Crystal & Symmetry & Case & measured & Method & Formation enthalpy [eV/atom] \\
\hline
Zr2Si & I4/mcm & - & formation enthalpy -50 kcal/mol (CuAl2 type, 298 K) & r2SCAN & -0.83 \\
CaZn2P2 & No. 164 & - & - & r2SCAN & -0.85 \\
MnCoNiSn & No. 129 & - & - & r2SCAN & -0.22 \\
V4C3 & Cmmm & - & - & r2SCAN & -0.58 \\
HfTa3Si2 & No. 42 & - & - & r2SCAN & -0.64 \\
Ta4GaSi & No. 124 & - & - & r2SCAN & -0.47 \\
scheelite zirconium germanate & - & - & - & PBE0 & -2.68 \\
Ba3Ga4O9 & No. 2 & - & - & r2SCAN & -2.53 \\
Co6GaGe & No. 123 & - & - & r2SCAN & -0.06 \\
La2NiGaSi2 & No. 44 & - & - & r2SCAN & -0.79 \\
ScZr2In & No. 139 & - & - & r2SCAN & -0.30 \\
Cu5Ag4 & No. 139 & - & - & r2SCAN & 0.05 \\
Ti3ZnN & No. 63 & - & - & r2SCAN & -1.00 \\
HfCdZn4 & F-43m & no spin & - & r2SCAN & 0.00 \\
FeSbTe & P21/c & - & - & r2SCAN & -0.01 \\
Laves phase Ti2Ni3Si & - & - & - & r2SCAN & -0.64 \\
HfGe2 & Cmcm & - & - & r2SCAN & -0.48 \\
zirconium monoboride (ZrB) & No. 166 & - & - & r2SCAN & -0.76 \\
KAuGa & No. 62 & - & - & r2SCAN & -0.26 \\
2H-tungsten diselenide & - & - & formation enthalpy -185.3 kJ/mol (298 K) & r2SCAN+rVV10 & -0.61 \\
Ba2CaP2 & No. 14 & - & - & r2SCAN+rVV10 & -1.31 \\
TaNbO4 & I41 & - & - & r2SCAN & -2.83 \\
Aurivillius-phase SrBi2Ta2O9 & Cmc21 & - & - & r2SCAN & -2.60 \\
gallium arsenate (GaAsO4) & No. 180 & - & GaAsO4 (P3121): formation enthalpy -240.6 kcal/mol (298 K) & r2SCAN & -1.57 \\
CaCuGe2 & No. 63 & - & - & r2SCAN & -0.45 \\
Ca2LaAu3 & No. 65 & - & - & r2SCAN & -0.84 \\
ScHf5N6 & No. 12 & - & - & r2SCAN & -2.00 \\
SnSbTe3 & P21/m & - & - & r2SCAN & -0.17 \\
TiCrC2 & No. 166 & - & - & r2SCAN & -0.42 \\
wurtzite indium antimonide & - & - & InSb (cubic, F-43m): formation enthalpy -30.5 kJ/mol (298 K) & r2SCAN & -0.24 \\
ZrPtGa & No. 190 & - & - & r2SCAN & -1.08 \\
Ta4GaAlC2 & No. 187 & - & - & r2SCAN & -0.58 \\